First-principles data

1:2 ordered perovskite Ba3MgTa2O9 by HSE -> mean atomic volume 13.6 Å³ per atom; vs measured: volume 13.65 Å³/atom (diffraction)
Na2ZnSn2S6 in #43 by r²SCAN -> mean atomic volume 25.8 Å³ per atom; vs measured: volume 25.28 Å³/atom (293 K, diffraction)
Ba5Nb4O15 in P-3m1 by SCAN -> mean atomic volume 14.3 Å³ per atom; vs measured: volume 14.28 Å³/atom (298 K, diffraction)
Cu3Au-type CrPt3 by PET-OMat (a learned potential that was trained on PBE), at its own relaxed structure and not DFT's -> mean atomic volume 14.9 Å³ per atom; vs measured: volume 14.52 Å³/atom (diffraction)
Li2In2SiS6 in Cc by PBE0 -> mean atomic volume 22.4 Å³ per atom; vs measured: volume 21.87 Å³/atom (296 K, diffraction)
YAl2 in #227 by SCAN -> mean atomic volume 20.2 Å³ per atom
cubic Laves phase HoRh2 by HSEsol -> mean atomic volume 16.7 Å³ per atom; vs measured: volume 17.06 Å³/atom (diffraction)
Cr2SiO4 in #70 by MS2 -> mean atomic volume 10.8 Å³ per atom; vs measured: volume 10.89 Å³/atom (diffraction)
Sc5Sn3 in #193 by r2SCANh -> mean atomic volume 23.3 Å³ per atom; vs measured: volume 22.85 Å³/atom (diffraction)
OsAl2 in #139 by PET-OMat (a learned potential that was trained on PBE), at its own relaxed structure and not DFT's -> mean atomic volume 14.1 Å³ per atom
TbMnO3 in #62 by r2SCAN+D4 -> mean atomic volume 11.3 Å³ per atom; vs measured: volume 11.49 Å³/atom (diffraction)
A15 Zr3Au in #223 by vdW-DF2 -> mean atomic volume 22.5 Å³ per atom; vs measured: volume 20.64 Å³/atom (diffraction)
NaB3O5 in #14 by PBE0 -> mean atomic volume 11.3 Å³ per atom; vs measured: volume 11.12 Å³/atom (diffraction)
D8m V5Si3 by HSE -> mean atomic volume 12.6 Å³ per atom; vs measured: volume 13.21 Å³/atom (diffraction)
B2 YAu in #221 by r²SCAN -> mean atomic volume 23.0 Å³ per atom; vs measured: volume 22.54 Å³/atom (diffraction)
KZn4(BO3)3 in P2/c by vdW-DF-cx -> mean atomic volume 12.6 Å³ per atom; vs measured: volume 12.70 Å³/atom (diffraction)
KY(TeO3)2 in #62 by GGA-PBE -> mean atomic volume 18.8 Å³ per atom; vs measured: volume 17.39 Å³/atom (298 K, diffraction)
alpha-BeCl2 by DFT-LDA -> mean atomic volume 20.2 Å³ per atom; vs measured: volume 22.58 Å³/atom (diffraction)
Na3VB6O13 in #19 by rev-vdW-DF2 -> mean atomic volume 10.7 Å³ per atom; vs measured: volume 10.77 Å³/atom (273 K, diffraction)
Bi2MnTe4 in #166 by vdW-DF3-opt2 -> mean atomic volume 31.3 Å³ per atom; vs measured: volume 31.69 Å³/atom (diffraction)
La3LuSe6 in #58 by optB88-vdW -> mean atomic volume 27.4 Å³ per atom; vs measured: volume 26.68 Å³/atom (193 K, diffraction)
Sn2P2S6 in Pc by AM05 -> mean atomic volume 23.7 Å³ per atom; vs measured: volume 22.86 Å³/atom (diffraction)
Al by r2SCAN+D4 -> mean atomic volume 15.7 Å³ per atom; vs measured: volume 16.60 Å³/atom (diffraction)
Cs2CdSn3Se8 in #19 by GGA-PBEsol -> mean atomic volume 33.1 Å³ per atom; vs measured: volume 33.44 Å³/atom (293 K, diffraction)